Simulation summary

Crystal	Space group	Case	Method	Remark	Result	experiment
rhombohedral BInPSb	R3m	+3% biaxial strain in the (0001) plane	PET-MAD-S 1.6 (machine-learned potential)	-	average volume per atom 22.8 A^3/atom	-
tetragonal Al2Ru	I4/mmm	-	MACE-MPA-0 (machine-learned potential)	-	ΔHf -0.69 eV atom⁻¹	-
tetragonal Ag2Ge2Sr	I4/mmm	-	DFT (r2SCAN)	-	electronic density of states near the Fermi level (within about 0.2 eV) 0.293 states/eV per atom	-
tetragonal cadmium fluoride	P4_2/mnm	-	DFT-PBE	-	average volume per atom 16.1 A^3/atom	CdF2 (Fm-3m): volume 13.03 Å³/atom (diffraction)
tetragonal diplatinum silicide	I4/mmm	+1% biaxial strain in the (001) plane	DFT (LDA)	-	average volume per atom 15.3 A^3/atom	unstrained Pt2Si (I4/mmm): volume 15.49 Å³/atom (diffraction)
cubic CsIn	Fd-3m	-	DFT (r2SCAN)	doubtful	electronic density of states near the Fermi level (within about 0.2 eV) 0.141 states/eV per atom	-
rock-salt calcium sulfide	-	+1.6% biaxial strain in the (111) plane, other dimensions held	GW (G0W0 from LDA)	-	computed minimum direct band gap 5.026 eV	unstrained CaS (Fm-3m): smallest direct gap 5.3 eV
CrB-type calcium monosilicide	Cmcm	+1.6% biaxial strain in the (001) plane, other dimensions held	PET-OMAD-S (machine-learned potential)	-	lowest optical phonon frequency at Γ (imaginary shown as negative) 149.8 cm^-1	-
tetragonal Au2Lu	I4/mmm	on the lattice of ScAu2	DFT-PBEsol	-	computed band gap 0.00 eV	-
rhombohedral NaP3	R-3m	-	PET-OMat-S (machine-learned potential)	doubtful: it relaxed to a cell whose proportions differ from the given one's by over 8%	ΔHf 0.22 eV atom⁻¹	-
tetragonal Al3Mo2	I4/mmm	-	PET-OMat-S (machine-learned potential)	-	ΔHf -0.10 eV atom⁻¹	-
cubic CaF3Ni	Pm-3m	-	DFT-PBE	-	net magnetization 0.25 μB/atom	-
zinc-blende ZnS	-	+2% biaxial strain in the (001) plane	hybrid DFT (HSE06)	-	computed minimum direct band gap 3.318 eV	unstrained ZnS (β, F-43m): band gap 3.6 eV (0 K)
rhombohedral AlInN2	R-3m	-	DFT-PBEsol	-	mass per unit volume 6.762 g cm⁻³; nearest-neighbor distance averaged over all atoms 2.139 Å; unit cell dimension a 3.076 Å; c 15.27 Å; average nearest-neighbor distance at the 6-coordinate In site 2.288 Å	-
rock-salt sodium fluoride	-	-	DFT-PBEsol	-	unit cell dimension a 4.632 Å; mass per unit volume 2.805 g cm⁻³; nearest-neighbor distance averaged over all atoms 2.316 Å; minimum distance from Na to its nearest neighbors 2.316 Å; distance from sodium to the furthest atom in its first coordination sphere 2.316 Å	a = 4.62 Å (cubic), density 2.79 g/cm³ (villiaumite, cubic)
fluorite-type SnO2	Fm-3m	-	DFT-PBEsol	without LO-TO splitting	highest optical phonon frequency at Γ 517 cm^-1	SnO2 (rutile, P42/mnm): highest zone-centre phonon 776 cm⁻¹ (single crystal, B2g, Raman)
rhombohedral Ti3W5	R32	-	DFT-PBEsol	without LO-TO splitting	highest optical phonon frequency at Γ 319 cm^-1	-
hexagonal GeMgY	P6_3/mmc	-	DFT-PBE	-	average volume per atom 21.8 A^3/atom	-
trigonal AlB2N2P	P3m1	-	PET-OMat-S (machine-learned potential)	-	Hill shear modulus 66.76 GPa; E_VRH 179.8 GPa; c11 306.6 GPa; c12 154.1 GPa; c13 63.68 GPa; c33 608.2 GPa	-
tetragonal GeHfSiZr	P4/mmm	-	DFT-PBEsol	without LO-TO splitting	highest optical phonon frequency at Γ 349 cm^-1	-
zinc-blende BP	F-43m	+1.5% biaxial strain in the (001) plane	GW (G0W0 from PBE)	-	computed band gap 1.63 eV	unstrained BP (F-43m): band gap 2.0 eV (298 K)
trigonal AuCuSn2	P-3m1	-	PET-MAD-S 1.6 (machine-learned potential)	-	ΔHf -0.07 eV atom⁻¹	-
cubic C4Nb3Ti	Pm-3m	-	PET-OMAD-S (machine-learned potential)	-	transverse acoustic velocity vT in polycrystalline form 4.578 km s⁻¹; elastic Debye temperature θD 686.1 K	-
tetragonal HfS4Sn	I-4	-	HSE06@PBE	-	computed minimum direct band gap 2.754 eV	-
rhombohedral S2TlY	R-3m	-	DFT-PBEsol	without LO-TO splitting	highest optical phonon frequency at Γ 266 cm^-1	-
cubic Ga3Ta	Pm-3m	-	DFT-PBEsol	-	average volume per atom 15.7 A^3/atom	Ga3Ta (I4/mmm): volume 16.05 Å³/atom (diffraction)
cubic cadmium telluride	-	-	GW (G0W0 from PBEsol)	-	computed band gap 1.37 eV	band gap 1.45 eV (bulk)
antifluorite rubidium sulfide	-	-0.8% biaxial strain in the (001) plane	SevenNet-0 (machine-learned potential)	-	total energy per atom referenced to zero strain 0.489 meV/atom; avg. in-plane stress (+ = tension) -0.244 GPa	-
trigonal CuPdSbSn	P3m1	-	DFT (r2SCAN)	-	lowest optical phonon frequency at Γ (imaginary shown as negative) 103.1 cm^-1	-
α-tin	-	-2% uniaxial strain along [111]	GFN1-xTB (tight binding)	-	average volume per atom 34.2 A^3/atom	unstrained Sn (Fd-3m): volume 34.19 Å³/atom (diffraction)
cubic BAs	F-43m	+1.6% biaxial strain in the (111) plane, other dimensions held	MS2	-	hole eff. mass (directional harmonic avg.) 0.256 mₑ; total energy per atom referenced to zero strain 8.026 meV/atom; avg. in-plane stress (+ = tension) 5.996 GPa	-
tetragonal Au2B2La	I4/mmm	on the lattice of LaCo2B2	DFT-PBEsol	-	electronic density of states near the Fermi level (within about 0.2 eV) 0.408 states/eV per atom; direction-averaged Drude plasma frequency 5.159 eV; ħω_p,ab 4.684 eV; Drude ħω_p (c-axis component) 5.995 eV; bulk resistivity × MFP, directional mean 11.38 10⁻¹⁶ Ω m²; ρ0λ within the basal plane 12.88 10⁻¹⁶ Ω m²	-